Simulation summary

When CuFe$_{2}$O$_{2}$F$_{4}$ in P2$_{1}$/c, No. 14 is calculated with r2SCAN+rVV10, the volume is 10.9 Å^3/atom.

We ran r2SCAN+rVV10 on Hg$_{6}$B$_{8}$O$_{15}$ in P2/c, No. 13 and found that its volume is 12.9 Å^3/atom.

When Cs3CuBr2F3 in P-1 is calculated with r²SCAN, the volume is 30.9 Å^3/atom.

When potassium diuranate in P2$_{1}$/m, No. 11 is calculated with r2SCAN+rVV10, the volume is 16.3 Å^3/atom. Measurements on K2U2O7 (P21) find a volume of 15.93 Å³/atom (diffraction).